formula & symmetry & method & calculated band gap [eV] & experiment \\
\hline
rhombohedral NaAgI2 & #166 & r2SCAN meta-GGA & 2.87 & - \\
orthorhombic In3Ga4Sb3Te6 & #22 & HSE06 hybrid DFT & 0.86 & - \\
Th3P4-type Th3As4 & - & HSE06 hybrid DFT & 0.59 & band gap 0.43 eV (experimental value quoted from the Gmelin handbook) \\
rhombohedral Ba2MgC6O6N6 & #148 & HSE06 hybrid DFT & 5.75 & - \\
triclinic Be2In2Al2SeS7 & #1 & G0W0 with spin-orbit coupling & 3.85 & - \\
hexagonal NaReN2 & #194 & r2SCAN meta-GGA & 0.25 & - \\
triclinic Mn15FeO32(NO2) & #1 & r2SCAN+U & 1.20 & - \\
orthorhombic ZnBeTe2 & #33 & HSE06 hybrid DFT & 2.74 & - \\
monoclinic Ba4YBi2TaO12 & #10 & HSE06 hybrid DFT & 0.74 & - \\
hexagonal ZrAt2 & #194 & HSE06+D3 & 0.52 & - \\
CaIn2P2 & P63/mmc & r2SCAN+rVV10 & 0.86 & - \\
tetragonal In2Pb2As & #115 & r2SCAN+rVV10 & 0.00 & - \\
orthorhombic Be3Sn2P4Se & #22 & r2SCAN meta-GGA & 1.57 & - \\
trigonal La8Ge10Si8O13 & #164 & HSE06 hybrid DFT & 1.17 & - \\
orthorhombic Cd11Ge2Te11 & #25 & r2SCAN+rVV10 & 0.59 & - \\
tetragonal InSn & #109 & r2SCAN meta-GGA & 0.00 & InSn (phase not stated): band gap 0 eV (a metal, no gap) \\